DFT results

Task: estimate the BEEF-vdW result for Y6InBiO2 [Fm-3m].
Answer: density of states within about 0.4 eV of the Fermi energy 0.891 states/eV per atom

Task: estimate the r2SCAN result for HfNbW2C4 [Cmmm] (on the lattice of HfNbTi2C4).
Answer: density of states within about 0.2 eV of the Fermi energy 0.333 states/eV per atom

Task: estimate the DSH result for Rb2CsAt3 [P-3m1] (+0.5% equibiaxial strain in (0001)).
Answer: theoretical electronic band gap 5.47 eV

Task: estimate the r2SCAN result for ZnLiCsF6 [P312].
Answer: density of states within about 0.2 eV of the Fermi energy 1.114 states/eV per atom

Task: estimate the PET-OMAD-S (machine-learned potential) result for Ag2AlGaSSe3 [P1].
Answer: compression modulus 53 GPa

Task: estimate the LC-ωPBE result for InAgGeTe2S2 [C2].
Answer: theoretical electronic band gap 5.92 eV

Q: What does PBEsol give for hcp Ru [P63/mmc]?
A: The density of states within about 0.2 eV of the Fermi energy is 0.763 states/eV per atom, the mean carrier speed at the Fermi energy is 6.998 10⁵ m/s, the GH is 214.8 GPa, the Hill Young's modulus EH is 534.9 GPa, the elastic constant C11 is 628.1 GPa and the elastic constant C12 is 209.0 GPa.
In experiments on it, the shear modulus is 172.6 GPa, the Young's modulus is 414 GPa (static), the C11 is 563 GPa and the C12 is 187.8 GPa (hcp, single crystal, 298 K).

Q: What does PBEsol give for Ag2GeTe2Se [Cmc21]?
A: The lowest optical-branch frequency at the BZ center (negative for an imaginary mode) is 21.24 cm⁻¹.

Q: What does TM give for NbZrBa2O6 [Fm-3m]?
A: The theoretical electronic band gap is 0.00 eV.

Q: What does CHGNet 0.3.0 (machine-learned potential) give for AlAsO4 [P2/c]?
A: The compression modulus is 209 GPa.
As measured, AlAsO4 (low-quartz type, P3121) has a bulk modulus of 36 GPa (single crystal, single-crystal X-ray diffraction in diamond-anvil cell).

Task: estimate the PBEsol result for RbZnBiF6 [P312] (remark: without LO-TO splitting).
Answer: highest phonon wavenumber at q = 0 (without LO–TO splitting) 426 cm⁻¹

Q: What does Hartree-Fock+SOC give for Cd3BeTeSe3 [R3m]?
A: The isotropic aggregate VS is 2.130 km/s and the θD from elastic constants is 230.2 K.

Q: What does optB88-vdW give for Mn2SrBa2O8 [R-3m]?
A: The magnetization M is 0.31 μ_B/atom.

Task: estimate the LDA result for In3Al2P4Sb [R3m] (+4.5% biaxial strain in the (0001) plane).
Answer: density of states within about 0.2 eV of the Fermi energy 0.034 states/eV per atom

Q: What does PBEsol+SOC give for Fe2Pt [Fd-3m]?
A: The magnetization M is 1.64 μ_B/atom.

Q: What does LDA give for InHgCsBr6 [P312]?
A: The theoretical electronic band gap is 2.20 eV.